Calculated properties

Task: estimate the MACE-MPA-0 (machine-learned potential) result for Hf5Fe4Al (space group P4/mmm).
Answer: VRH shear modulus G 60.93 GPa, E_VRH 158.3 GPa, elastic tensor component C11 239.1 GPa, elastic tensor component C12 64.24 GPa, elastic tensor component C13 103.5 GPa and elastic tensor component C33 165.5 GPa

Task: estimate the r2SCAN result for Y2S3 (space group P-3m1).
Answer: VRH shear modulus G 16.64 GPa, E_VRH 46.35 GPa, elastic tensor component C11 102.0 GPa, elastic tensor component C12 66.55 GPa and elastic tensor component C13 59.02 GPa

Q: What does MACE-MPA-0 (machine-learned potential) give for Ca2OsBiO6 (space group R-3)?
A: The VRH shear modulus G is 46.58 GPa, the E_VRH is 123.4 GPa, the elastic tensor component C11 is 206.2 GPa, the elastic tensor component C12 is 103.9 GPa, the elastic tensor component C13 is 79.37 GPa and the elastic tensor component C33 is 145.1 GPa.

Task: estimate the MACE-MPA-0 (machine-learned potential) result for Ca3Mn2CoRu3As6 (space group F222).
Answer: VRH shear modulus G 25.93 GPa, E_VRH 68.68 GPa, ν_VRH 0.324, longitudinal sound velocity vl (polycrystalline) 3.941 km s⁻¹, transverse acoustic velocity vT in polycrystalline form 2.011 km s⁻¹ and Debye temperature derived from elastic moduli 256.0 K

Task: estimate the MACE-MPA-0 (machine-learned potential) result for Ta4W3Ru (space group C2/m).
Answer: VRH shear modulus G 116.5 GPa, E_VRH 308.5 GPa, highest zone-center phonon frequency of the computed cell 191.3 cm^-1, relative energy vs. Pmmm ordering 2.186 meV atom⁻¹, ν_VRH 0.324 and longitudinal sound velocity vl (polycrystalline) 5.134 km s⁻¹

Q: What does SevenNet-l3i5 (machine-learned potential) give for MnZn3Te2Se2 (space group Cmm2) (constrained to the MnNi3Te2Se2 lattice)?
A: The VRH shear modulus G is 23.33 GPa, the E_VRH is 59.04 GPa, the ν_VRH is 0.265, the longitudinal sound velocity vl (polycrystalline) is 3.281 km s⁻¹, the transverse acoustic velocity vT in polycrystalline form is 1.854 km s⁻¹ and the Debye temperature derived from elastic moduli is 225.0 K.

Task: estimate the SevenNet-l3i5 (machine-learned potential) result for Ta3HfO8 (space group I4/mmm) (remark: doubtful: the cell's symmetry or starting geometry may have kept it from a lower structure).
Answer: VRH shear modulus G 33.71 GPa and E_VRH 96.79 GPa

Task: estimate the PET-OMat-S+D3(BJ) (machine-learned potential) result for Hf2SnSe6 (space group P-31m).
Answer: VRH shear modulus G 21.62 GPa, E_VRH 54.47 GPa, elastic tensor component C11 99.45 GPa, elastic tensor component C12 35.11 GPa, elastic tensor component C13 15.47 GPa and elastic tensor component C33 44.11 GPa

Task: estimate the r2SCAN result for SrHfTeO6 (space group P312).
Answer: VRH shear modulus G 47.12 GPa, E_VRH 122.0 GPa, elastic tensor component C11 230.6 GPa, elastic tensor component C12 114.3 GPa and elastic tensor component C13 53.20 GPa

Task: estimate the SevenNet-l3i5 (machine-learned potential) result for Ti6CoPd (space group I4/mmm) (remark: doubtful: it relaxed to a cell whose proportions differ from the given one's by over 8%).
Answer: VRH shear modulus G 29.49 GPa, E_VRH 82.36 GPa, elastic tensor component C11 202.6 GPa, elastic tensor component C12 98.77 GPa, elastic tensor component C13 116.2 GPa and elastic tensor component C33 141.5 GPa

Task: estimate the MACE-MPA-0 (machine-learned potential) result for B2 NpSe.
Answer: VRH shear modulus G 34.47 GPa, E_VRH 91.63 GPa, elastic tensor component C11 142.3 GPa, elastic tensor component C12 62.88 GPa, elastic tensor component C44 31.35 GPa and ν_VRH 0.329

Task: estimate the MACE-MPA-0 (machine-learned potential) result for TaWMo2Si2Ge6 (space group Imm2).
Answer: VRH shear modulus G 125.9 GPa, E_VRH 302.4 GPa, ν_VRH 0.201, longitudinal sound velocity vl (polycrystalline) 5.934 km s⁻¹, transverse acoustic velocity vT in polycrystalline form 3.631 km s⁻¹ and Debye temperature derived from elastic moduli 481.9 K

Q: What does PBEsol give for In2Ga2PSb3 (space group P-4m2) (constrained to the In2Al2PSb3 lattice)?
A: The VRH shear modulus G is 27.23 GPa, the E_VRH is 68.98 GPa, the elastic tensor component C11 is 89.87 GPa, the elastic tensor component C12 is 21.20 GPa, the elastic tensor component C13 is 36.60 GPa and the elastic tensor component C33 is 75.13 GPa.

Q: What does PBEsol give for RbPtO6I (space group P312) (constrained to the KPtO6I lattice)?
A: The VRH shear modulus G is 31.17 GPa, the E_VRH is 82.15 GPa, the elastic tensor component C11 is 180.1 GPa, the elastic tensor component C12 is 100.1 GPa and the elastic tensor component C13 is 39.45 GPa.

Q: What does EAM (force field) give for Al2Cu (space group I4/mmm)?
A: The VRH shear modulus G is 71.96 GPa, the E_VRH is 190.3 GPa, the E − E(I4/mcm) is -19.60 meV atom⁻¹, the ν_VRH is 0.322, the longitudinal sound velocity vl (polycrystalline) is 7.523 km s⁻¹ and the transverse acoustic velocity vT in polycrystalline form is 3.855 km s⁻¹.
Measurements on Al2Cu (I4/mcm) find a shear modulus of 41.4 GPa (4.2 K, ultrasonic pulse-echo), a Young's modulus of 110 GPa and a Poisson's ratio of 0.34 (4.2 K, ultrasonic pulse-echo).

Task: estimate the SevenNet-0 (machine-learned potential) result for YAlTa2O8 (space group P2).
Answer: VRH shear modulus G 42.22 GPa, E_VRH 117.0 GPa, ν_VRH 0.386, longitudinal sound velocity vl (polycrystalline) 5.669 km s⁻¹, transverse acoustic velocity vT in polycrystalline form 2.443 km s⁻¹ and Debye temperature derived from elastic moduli 360.5 K

Q: What does PET-OMat-S+D3(BJ) (machine-learned potential) give for NaBaZnSb (space group F-43m)?
A: The VRH shear modulus G is 11.55 GPa, the E_VRH is 30.27 GPa, the elastic tensor component C11 is 42.99 GPa, the elastic tensor component C12 is 18.48 GPa, the elastic tensor component C44 is 11.10 GPa and the ν_VRH is 0.311.

Task: estimate the PET-OMAD-S (machine-learned potential) result for Ca3N2 (space group P63/mmc).
Answer: VRH shear modulus G 32.31 GPa, E_VRH 84.08 GPa, elastic tensor component C11 113.8 GPa, elastic tensor component C12 68.71 GPa, elastic tensor component C13 41.59 GPa and elastic tensor component C33 107.8 GPa

Q: What does PET-OMAD-S (machine-learned potential) give for Cu2CdSiSe2Te2 (space group Fmm2)?
A: The VRH shear modulus G is 21.38 GPa, the E_VRH is 57.25 GPa, the ν_VRH is 0.339, the longitudinal sound velocity vl (polycrystalline) is 3.908 km s⁻¹, the transverse acoustic velocity vT in polycrystalline form is 1.929 km s⁻¹ and the Debye temperature derived from elastic moduli is 221.7 K.

Q: What does SevenNet-0 (machine-learned potential) give for Lu2Zr2S7 (space group Fd-3m)?
A: The VRH shear modulus G is 25.43 GPa, the E_VRH is 69.19 GPa, the elastic tensor component C11 is 136.3 GPa, the elastic tensor component C12 is 55.67 GPa, the elastic tensor component C44 is 18.52 GPa and the ν_VRH is 0.360.

Q: What does Stillinger-Weber (force field) give for Cd2Hg4Se3Te3 (space group P3m1)?
A: The VRH shear modulus G is 18.50 GPa, the E_VRH is 49.04 GPa, the elastic tensor component C11 is 73.42 GPa, the elastic tensor component C12 is 34.36 GPa, the elastic tensor component C13 is 31.97 GPa and the elastic tensor component C33 is 76.88 GPa.

Q: What does PET-OMat-S (machine-learned potential) give for W4AlGeC2 (space group P-6m2)?
A: The VRH shear modulus G is 75.75 GPa, the E_VRH is 202.4 GPa, the elastic tensor component C11 is 297.5 GPa, the elastic tensor component C12 is 124.2 GPa, the elastic tensor component C13 is 182.7 GPa and the elastic tensor component C33 is 286.8 GPa.

Task: estimate the MACE-MPA-0 (machine-learned potential) result for Rh2Cd3 (space group P-3m1).
Answer: VRH shear modulus G 24.50 GPa, E_VRH 67.21 GPa, elastic tensor component C11 129.7 GPa, elastic tensor component C12 87.84 GPa, elastic tensor component C13 44.26 GPa and elastic tensor component C33 172.4 GPa

Q: What does PET-OMAD-S (machine-learned potential) give for ScHfP2 (space group P4/mmm)?
A: The VRH shear modulus G is 71.62 GPa, the E_VRH is 181.2 GPa, the elastic tensor component C11 is 216.2 GPa, the elastic tensor component C12 is 134.4 GPa, the elastic tensor component C13 is 32.44 GPa and the elastic tensor component C33 is 327.5 GPa.